Nb2CTi (No. 166) | LAK | D(E) averaged from about 0.2 eV below to about 0.2 eV above EF 0.826 states/eV per atom | average electron speed at the Fermi level 3.524 10⁵ m/s
TaNbS5 (No. 107) | LAK | D(E) averaged from about 0.2 eV below to about 0.2 eV above EF 0.420 states/eV per atom
NbMoSe3Te (P3m1) | r2SCAN | D(E) averaged from about 0.2 eV below to about 0.2 eV above EF 0.600 states/eV per atom
rock-salt ZrN (Fm-3m) | LDA | D(E) averaged from about 0.2 eV below to about 0.2 eV above EF 0.317 states/eV per atom | average electron speed at the Fermi level 10.61 10⁵ m/s | isotropic shear modulus μ (Hill approximation) 172.8 GPa | E_VRH 432.1 GPa | second-order elastic constant C11 628.5 GPa | second-order elastic constant C12 118.0 GPa [observed: shear modulus = 153 GPa (rock salt, average shear modulus), Young's modulus = 510 GPa (fcc), C11 = 471 GPa (295 K, neutron scattering), C12 = 88 GPa (rock salt)]
BeCdSeTe (R3m) | PBEsol | D(E) averaged from about 0.2 eV below to about 0.2 eV above EF 0.282 states/eV per atom | average electron speed at the Fermi level 5.644 10⁵ m/s
Mo2S3Se (No. 156) | rev-vdW-DF2 | D(E) averaged from about 0.2 eV below to about 0.2 eV above EF 0.398 states/eV per atom
PdTiGe (No. 129) | PBE | D(E) averaged from about 0.2 eV below to about 0.2 eV above EF 0.839 states/eV per atom | direction-averaged ωp 5.773 eV | bare in-plane plasma frequency ωp,ab 6.717 eV | unscreened plasma frequency along c 3.120 eV | orientation-averaged ρλ product 7.865 10⁻¹⁶ Ω m² | in-plane ρ0 × λ (⊥ c) 5.836 10⁻¹⁶ Ω m²
Zr3Ti2N5 (No. 12), -3% biaxial strain in the (100) plane | PBE | D(E) averaged from about 0.2 eV below to about 0.2 eV above EF 0.380 states/eV per atom | E_strain 37.41 meV per atom | half-trace of the in-plane stress tensor (compression negative) -18.91 GPa